Calculated properties

InBNAs in R3m was studied in PBEsol (remark: without LO-TO splitting), where its ω_max(Γ) equals 945 cm⁻¹.

Within MACE-MPA-0 (machine-learned potential), w-boron nitride in P63mc (pressurized to 5 GPa) is found to have a cell volume per atom of 6 Å³ per atom. When BN (F-43m) at ambient pressure is measured, the volume is 5.91 Å³/atom (diffraction).

TiMoN2 (titanium molybdenum nitride) in Imm2 (biaxially strained by -2.4% in the (001) plane) was studied in r2SCAN+rVV10, where its cell volume per atom equals 9 Å³ per atom.

ScGaN2 (scandium gallium nitride) in R-3m (biaxially strained by +1% in the (0001) plane) was studied in rSCAN, where its energy difference ΔE with respect to the unstrained lattice equals 3.470 meV/atom and its mean biaxial stress (tension positive) equals 5.346 GPa.

B2 CaCd in Pm-3m was studied in PBE, where its bulk modulus equals 32 GPa.

Within PBEsol, intermetallic Ti2Ga in P63/mmc (biaxially strained by -4.5% in the (0001) plane) is found to have a ρ × λ parallel to the c axis of 9.358 10⁻¹⁶ Ω m², an energy difference ΔE with respect to the unstrained lattice of 67.86 meV/atom and a mean biaxial stress (tension positive) of -17.12 GPa.

Within GFN1-xTB (tight binding), cubic aluminum arsenide (biaxially strained by +1% in the (111) plane) is found to have an energy difference ΔE with respect to the unstrained lattice of 1.630 meV/atom and a mean biaxial stress (tension positive) of 1.215 GPa.

zinc-blende CdTe in F-43m was studied in mBJ, where its conduction-band effective mass equals 0.14 m₀. Experimentally, it has an electron mass of 0.096 m_e.

Within RPBE, intermetallic AlCu3 in Pmmm is found to have a calculated band gap of 0.0 eV.

intermetallic SrZn5 in P6/mmm was studied in PBEsol, where its average DOS within approximately ±0.2 eV of the Fermi level equals 0.374 states/eV per atom, its polarization-averaged intraband plasma energy equals 5.994 eV, its basal-plane Drude plasma energy ħω_p equals 5.675 eV, its Drude plasma energy ħω_p along the c axis equals 6.587 eV, its orientationally averaged ρλ figure of merit equals 12.22 10⁻¹⁶ Ω m² and its basal-plane ρλ equals 12.97 10⁻¹⁶ Ω m².

Within PET-OMAD-S (machine-learned potential), TiTaGe2 (titanium tantalum germanide) in R-3m (remark: without LO-TO splitting) is found to have an ω_max(Γ) of 285 cm⁻¹.

Within PBEsol, antifluorite Mg2Sn in Fm-3m (+2% biaxial strain in the (001) plane, other dimensions held) is found to have an average distance from each atom to its closest neighbor of 2.960 angstrom, a minimum first-shell distance around Mg of 2.960 angstrom and a longest Mg–neighbour distance in the first coordination sphere of 2.960 angstrom.